We ran optB88-vdW on TiWAl [I4mm] and found that its density of electronic states g(E) within roughly 0.2 eV on either side of the Fermi level is 1.093 states/eV per atom, its average band velocity magnitude at E$_F$ is 2.236 10⁵ m/s, its elastic constant C$_{11}$ is 190.7 GPa, its elastic constant C$_{12}$ is 193.9 GPa, its elastic constant C$_{13}$ is 116.6 GPa and its elastic constant C$_{33}$ is 216.4 GPa.
When ScCoAl5 [P4/mmm] is calculated with MACE-MPA-0 (machine-learned potential), the bulk modulus is 112 GPa.
When In$_3$Al$_2$P$_4$N [#44] is calculated with HLE16, the theoretical minimum direct band gap is 1.166 eV.
We ran PBEsol on Ti6Si2P [P-62m] (on the lattice of Ti6Ga2P) and found that its bulk resistivity at room temperature is 33.8 micro-ohm cm.
We ran r2SCANh on antifluorite dimagnesium silicide ([001] axis strained uniaxially by -2.4%) and found that its theoretical bandgap energy is 0.61 eV. As measured, unstrained Mg2Si (antifluorite, Fm-3m) has a band gap of 0.77 eV (0 K).
When MnNbPt$_2$ [#123] is calculated with LDA, the theoretical bandgap energy is 0.00 eV.
We ran HSE06+D3 on boron monosulfide (BS) [#164] and found that its theoretical bandgap energy is 3.18 eV. In experiments on BS (rhombohedral layered r-BS, R-3m), the band gap is 3.1 eV (powder, 300 K, UV-visible absorption spectroscopy).
We ran HISS on CrMnAl [I4mm] and found that its bulk modulus is 210 GPa.
We ran MGGAC on ordered AlP$_{0.4}$As$_{0.6}$ [#119] and found that its theoretical bandgap energy is 2.26 eV.
We ran r²SCAN on Ga$_4$C$_3$ [#166] (under biaxial strain of +1.6% in the (0001) plane, other dimensions fixed) (remark: without LO-TO splitting) and found that its ω$_{max}$(Γ) is 675 1/cm.
When SrCu3Si2 [P6/mmm] is calculated with r²SCAN, the phonon contribution to the basal-plane electrical resistivity at 300 K is 22.09 micro-ohm cm, the c-axis electron-phonon resistivity at 300 K is 14.21 micro-ohm cm, the electron-phonon mass enhancement parameter λ is 0.550 and the electron mean free path λ (300 K) is 6.566 nm.
We ran r²SCAN on MgHg$_3$ZnTe$_5$ [#160] ([11-20] axis strained uniaxially by +1.2%) and found that its atomic volume is 33.9 Å³/atom.
We ran rVV10 on Ga$_6$Se$_5$S [#156] (under 3 GPa) and found that its atomic volume is 23.3 Å³/atom.
We ran PET-MAD-S 1.6 (machine-learned potential) on La$_2$Pd$_4$PtAu$_3$Ag$_2$ [#6] and found that its S-wave velocity of the polycrystalline material is 1.655 km/s and its Debye temperature (elastic) is 206.4 K.
We ran rigid-ion Morse (force field) on NiAs-type baria [#194] (+1% (10-10) biaxial strain) and found that its softest optical mode frequency at q = 0 (negative if unstable) is 82.24 1/cm.
When RbKNa$_2$MgZn$_3$P$_4$ [#8] is calculated with r²SCAN, the ΔH$_f$ is -0.57 eV/atom.